DFT results

Compound & Space group & Case & expt. & Method & Remark & Atomic volume [Å³/atom] \\
\hline
chalcopyrite AgInSe$_2$ & #122 & +1% (110) biaxial strain & unstrained AgInSe2 (I-42d): volume = 27.00 Å³/atom (diffraction) & PBEsol & - & 28 \\
In2Ga3N5 & Imm2 & - & - & PBEsol & - & 13 \\
Cd3STe2 & Imm2 & - & - & AM05 & - & 31 \\
CoFeSb & P4/nmm & - & - & r2SCAN & doubtful: two programs disagree under PBEsol & 16 \\
Ag$_3$Ga$_2$ & #164 & - & - & MS-B86bl & - & 18 \\
Ti$_2$SiN & #194 & - & - & PBEsol & - & 12 \\
Cd$_3$Zn$_2$Te$_5$ & #160 & uniaxial strain ∥ [11-20]: +3% & - & r2SCAN & - & 33 \\
HfTi$_2$InC & #123 & - & - & PBEsol & - & 16 \\
TaO & R-3m & - & TaO (Fm-3m): volume = 10.50 Å³/atom (diffraction) & MACE-MPA-0 (machine-learned potential) & - & 12 \\
LaNi4Al & Cmmm & - & - & PET-OMat-S (machine-learned potential) & - & 15 \\
Pt$_5$Cu & #65 & - & - & r2SCAN & - & 15 \\
LaCu$_2$AsP & #107 & - & - & SevenNet-0 (machine-learned potential) & doubtful: it relaxed to a cell whose proportions differ from the given one's by over 8% & 18 \\
MgZnY & P-62m & - & - & LDA & - & 22 \\
Ba2InSn3 & Cm & - & - & PET-OMat-S (machine-learned potential) & - & 35 \\
ZrTa$_3$C$_4$ & #221 & - & - & r2SCAN & - & 12 \\
Pt & Fm-3m & +0.75% biaxial strain in the (111) plane & unstrained Pt (Fm-3m): volume = 15.09 Å³/atom (diffraction) & optB86b-vdW & - & 15 \\
Sn$_2$CGe & #160 & - & - & HSE06 & - & 22 \\
MgHfN$_2$ & #141 & - & - & r2SCAN & - & 11 \\
GeS$_2$ & #43 & - & volume = 24.82 Å³/atom (diffraction) & PET-MAD-S 1.6 (machine-learned potential) & doubtful: it relaxed to a cell whose proportions differ from the given one's by over 8% & 27 \\
Sc$_2$Ni$_2$Ge & #71 & - & - & PET-OMAD-S (machine-learned potential) & - & 15 \\
Rb$_3$I$_2$Cl & #63 & - & - & PBEsol & - & 44 \\
RbCdIrBr4Cl2 & C2 & - & - & r2SCAN & - & 33 \\
Sr$_6$Ca$_2$N$_4$Se & #160 & - & - & r2SCAN & - & 27 \\
Y$_4$AsSb$_3$ & #65 & - & - & LDA & - & 27 \\
InSi3C3N & Pm & - & - & SCAN+rVV10 & - & 11 \\
Cu$_2$CdSiS$_4$ & #31 & uniaxial strain ∥ [010]: -0.75% & unstrained Cu2CdSiS4 (Pmn21): volume = 19.24 Å³/atom (diffraction) & SevenNet-0 (machine-learned potential) & - & 20 \\
ScCuCo$_2$C & #123 & - & - & PBEsol & - & 11 \\
Nb$_4$RuAlC$_2$ & #187 & - & - & PET-OMat-S (machine-learned potential) & - & 14 \\
LiScAgAl & #216 & - & - & r2SCAN & - & 17 \\
ZrCu$_2$Zn & #225 & - & volume = 14.75 Å³/atom (diffraction) & HSE12 & - & 15 \\
CaLaNi$_2$As$_2$ & #164 & - & - & r2SCAN & - & 20 \\
Hf$_3$V$_2$CN$_4$ & #156 & - & - & PBEsol & - & 11 \\